Computed values

compound  symmetry  theory  mean atomic volume [Å3/atom]  lab value
tantalum pentoxide  C2/m, No. 12  DFT-PBEsol  13  Ta2O5 (Pmmm): volume 12.73 Å³/atom (diffraction)
ScAlGa2O6  R3  DFT-PBEsol  10  -
Pb<sub>4</sub>Hf<sub>2</sub>TiSnO<sub>12</sub>  I4mm, No. 107  DFT-PBEsol  14  -
ScTaRu<sub>2</sub>Si<sub>2</sub>  Pmn2<sub>1</sub>, No. 31  PET-OMat-S (machine-learned potential)  15  -
ScNbCo<sub>2</sub>Sb<sub>2</sub>  R3m, No. 160  MACE-MPA-0 (machine-learned potential)  18  -
Ta2NbGe6  C222  MACE-MPA-0 (machine-learned potential)  16  -
Pt<sub>4</sub>RuIrNi<sub>2</sub>Si<sub>8</sub>  Cm, No. 8  SevenNet-0 (machine-learned potential)  14  -
Ga<sub>4</sub>AlAs<sub>4</sub>Sb  Imm2, No. 44  PET-OMat-S (machine-learned potential)  25  -